First-principles data

rock-salt InP (Fm-3m), neutral In-on-P antisite, 32-atom cell, In-rich / r2SCAN meta-GGA / energy of formation: 0.25 eV
(001) delta′-NTi₂ surface, 8.8 Å slab / DFT-LDA / surface energy per unit area: 2.42 J m⁻²
Co₂Fe₃, (0001)-oriented film, ~8 Å slab cut parallel to {111} of the cubic parent structure, with Pt occupying the outermost Co sites / DFT (PBEsol) / workfunction: 4.92 eV
(100) ordered Hf₀.₅Zr₀.₅Si surface (Pmn2₁, No. 31), 3.8 Å slab / PW91 / average DOS within approximately ±0.2 eV of the Fermi level: 0.587 states/eV per atom
TiVO4, sheet / RPBE / net magnetization: 0.17 μB/atom
beta-NaFeO2-type MgN₂Si, zinc-for-magnesium substitution (Zn_Mg), 1/8 substitution / vdW-DF-C09 (remark: doubtful: it includes the strain energy of another functional's geometry) / substitution energy: 1.53 eV
B₂NP (Pmc2₁, No. 26) / DFT (PBEsol) / computed band gap: 0.70 eV
CoS2 (Pa-3), (001) surface, 5.4 Å film / MACE-MPA-0 (machine-learned potential) / surface energy per unit area: 0.48 J m⁻²
ordered Cd₀.₅Zn₀.₅Te (P3m1, No. 156), antimony-for-cadmium substitution (Sb_Cd) (site 3 of 3), 1/12 substitution / DFT (PBEsol) / a: 4.430 Å / lattice constant c: 22.16 Å / mean distance between the dopant and its 4 nearest neighbours: 2.986 Å / volume change per atom: 1.264 %
Mg2Sn3O8 (P63mc), neutral Mg vacancy (4-fold site), 26-atom cell / DFT-LDA / computed widest gap in the density of states around E_F: 1.976 eV / computed E_LUMO − E_HOMO: 0.150 eV
ClHOTi (Pmm2, No. 25), sulfur-for-chlorine substitution (S_Cl), with 25% sulfur / r2SCAN meta-GGA / average DOS within approximately ±0.4 eV of the Fermi level: 0.245 states/eV per atom / spin polarisation in the vicinity of the Fermi level: 54.09 % / net spin magnetic moment per cell: 6.394 Bohr magnetons / largest local magnetic moment (spin contribution): 1.495 Bohr magnetons
Co₃PtSi₄ (R3, No. 146) / DFT (PBEsol) / a: 6.346 Å / lattice constant c: 7.886 Å
Pb3S2Se (I4/mmm), Cl substituting for Se, 1 in 5 / r2SCAN meta-GGA / a: 4.280 Å / lattice constant c: 18.15 Å / mean distance between the dopant and its 6 nearest neighbours: 3.131 Å / volume change per atom: 0.333 %
marcasite-type FeP2 (Pnnm), (010) surface, 8.5 Å film / r2SCAN meta-GGA (remark: doubtful) / mean nearest-neighbor separation: 2.192 Å / extent of the slab's atomic coordinates along the surface normal: 7.218 Å / shortest interatomic distance: 2.135 Å
SnPtSe4 (P2/m), sheet, 2 layers / WC / computed band gap: 0.63 eV
WMoS2Se2 (P-6m2), neutral Se interstitial, 24-atom cell, from the pure elements / DFT (PBE) (remark: doubtful: it includes the strain energy of another functional's geometry) / energy of formation: 4.40 eV
anatase (O₂Ti), (110) slab, 4.0 Å slab / DFT (PBEsol) / E_vac − E_VBM: 6.02 eV; vs experimental value: O2Ti (anatase, I41/amd): ionisation energy 7.3 eV (valence band maximum relative to vacuum)
(110) Ag₂CoSn surface (F4̄3m, No. 216), 9.0 Å slab / DFT (PBEsol) / workfunction: 4.57 eV
Ga2SeS (P3m1) / GLLB-SC / hole effective mass m_h* harmonically averaged over directions: 0.435 m₀
(110) B2 BeNi surface, 11.0 Å slab / SevenNet-l3i5 (machine-learned potential) / surface energy per unit area: 2.21 J m⁻²
Sr2CuO2I2 (I4/mmm), sheet, 1 layer / PBE+D3(BJ) / mean nearest-neighbor separation: 2.566 Å / thickness between the outermost atoms: 6.832 Å / a: 4.030 Å
(010) Co₂Ge surface (Pnma, No. 62), 7.6 Å slab / DFT (PBEsol) / net magnetization: 0.61 μB/atom
GaTe (R3m, No. 160), 2D form, 1 layer thick / rSCAN / E_vac − E_VBM: 5.57 eV; vs experimental value: GaTe (C2/m): ionisation energy 4.95 eV
monoclinic InSe (C2/m), sheet, 2 layers / HSE06@PBE / electron affinity (EA): 3.73 eV; vs experimental value: InSe (layered, R3m): electron affinity 4.45 eV (few layers)